| Crystal | Symmetry | Case | Functional | Remark | Volume [Å³ per atom] | experiment |
|---|---|---|---|---|---|---|
| orthorhombic KCuZrS3 | Cmcm, no. 63 | - | PBE | - | 22.0 | - |
| trigonal CoMg5O6 | P3m1, no. 156 | - | PBEsol | - | 11.7 | - |
| monoclinic Pt2CuAl5 | Pm, no. 6 | - | rSCAN | - | 14.7 | - |
| orthorhombic Ag2S | Cmcm, no. 63 | -2.4% biaxial strain in the (100) plane | PBEsol | - | 18.8 | unstrained Ag2S (P21/c): volume = 17.97 Å³/atom (diffraction) |
| orthorhombic ordered Cu3Sn0.5Si0.5 | Pmm2, no. 25 | - | optB88-vdW | - | 14.0 | - |
| orthorhombic Fe2OF3 | Cmcm, no. 63 | +0.5% biaxial strain in the (001) plane | PBE | not the ground state | 12.1 | - |
| trigonal Au3CuSn4 | P-3m1, no. 164 | +2.4% uniaxial strain along [1-100] | PET-MAD-S 1.6 (machine-learned potential) | - | 22.0 | - |
| LaPt2B | P6222 | +1.5% biaxial strain in the (0001) plane | PBE | - | 18.1 | unstrained LaPt2B (P6222): volume = 17.38 Å³/atom (diffraction) |
| trigonal HfZrTiN3 | P3m1, no. 156 | - | PET-OMAD-S (machine-learned potential) | - | 10.8 | - |
| tetragonal LaScAl2O6 | I-42m, no. 121 | - | PET-OMat-S (machine-learned potential) | - | 10.4 | - |
| monoclinic Nb2W2Se7Te | Cm, no. 8 | -1.5% biaxial strain in the (100) plane | GFN1-xTB (tight binding) | - | 17.8 | - |
| trigonal B2NP | P-3m1, no. 164 | at 2 GPa | rVV10 | - | 10.5 | - |